At the GGA-PBEsol level, a neutral Ru interstitial in TaRu₃B in Pm3̄m (40-atom simulation cell) shows a density of electronic states g(E) within roughly 0.4 eV on either side of the Fermi level of 0.420 states/eV per atom.

According to HSE, Lu incorporated on the Ba sublattice in Ruddlesden-Popper Ba₂ZrO₄ (substituted fraction x = 1/10) (remark: doubtful: it includes the strain energy of another functional's geometry) has a ΔE_sub of 1.36 eV.

According to HSE, Mn2CoAl in P4mm has a magnetic moment of 2.22 μB/atom. As measured, Mn2CoAl (F-43m) has a saturation moment per atom of 0.5 μB (polycrystal, 5 K, SQUID magnetometry).

According to GGA-PBEsol, BaMgAg₂V₂O₈ in P3̄ has a calculated largest spacing between adjacent energy levels near the Fermi level of 2.765 eV and a calculated highest occupied to lowest unoccupied eigenvalue gap of 2.765 eV.

According to DFT-LDA, a (101) slab of Mn₂GeSe₄ in I4̄2m (d_slab = 5.1 Å) (remark: not the ground state; doubtful: it includes the strain energy of another functional's geometry) has a surface energy of 0.32 J m-2.

At the r²SCAN level, a (0001) slab of ilmenite-type zinc metastannate in R3̄ (d_slab = 18.7 Å) shows a CBM depth below vacuum of 4.65 eV.

At the HSE level, a (100) slab of Pd₈InAl₂ in C2/m (d_slab = 6.4 Å) (remark: doubtful: it includes the strain energy of another functional's geometry) shows a surface energy of 1.64 J m-2.

At the GGA-PBEsol level, Zn substituting for Cu in CuHfP2 in P4/nmm (1 in 8) shows a density of electronic states g(E) within roughly 0.4 eV on either side of the Fermi level of 0.305 states/eV per atom.

At the GGA-PBEsol level, Fe incorporated on the Ni sublattice (next to 11 Ni and 1 Ta) in TaNi₈ in I4/mmm (substituted fraction x = 1/24) shows a ΔE_sub of 0.07 eV.

According to r²SCAN+SOC, a neutral Se interstitial in Y₆CSe₅ in C2/m (36-atom simulation cell) has a density of electronic states g(E) within roughly 0.4 eV on either side of the Fermi level of 0.333 states/eV per atom.

At the MS-B86bl level, a (101̄0) slab of Hf₃RhAu₂Al₃ in P6̄2m (d_slab = 17.3 Å) shows a density of electronic states g(E) within roughly 0.2 eV on either side of the Fermi level of 0.485 states/eV per atom.

According to GGA-PBEsol, a (110) slab of LiBi₃O₄At₂ in Amm2 (d_slab = 4.0 Å) has a surface energy of 0.42 J m-2.

At the r²SCAN level, Ba₂SeH₂ in I4/mmm shows an isotropic shear modulus μ (Hill approximation) of 18.37 GPa, a VRH Young's modulus of 47.05 GPa, a polycrystalline Poisson's ratio ν (Hill average) of 0.281, a polycrystalline P-wave velocity of 3.519 km s⁻¹, a polycrystalline shear wave velocity of 1.944 km s⁻¹ and a Debye temperature (elastic) of 222.7 K.

At the GGA-PBEsol level, Sr incorporated on the Ca sublattice in Na₃LiCa₂N₂I₂ in Fmmm (substituted fraction x = 1/6) shows a calculated highest occupied to lowest unoccupied eigenvalue gap of 0.000 eV.

According to MS-PBEl, a neutral Ga monovacancy (site 2 of 2) in InGaSb₂ in C222 (36-atom simulation cell) has a density of electronic states g(E) within roughly 0.4 eV on either side of the Fermi level of 0.433 states/eV per atom.

According to GGA-PBEsol, a (100) slab of FeCo₃Pd₃ in Imm2 (d_slab = 4.0 Å) has an average nearest-neighbor distance of 2.423 Å, a film thickness measured between the outermost atomic centers of 2.758 Å and a shortest nearest-neighbor distance of 2.232 Å.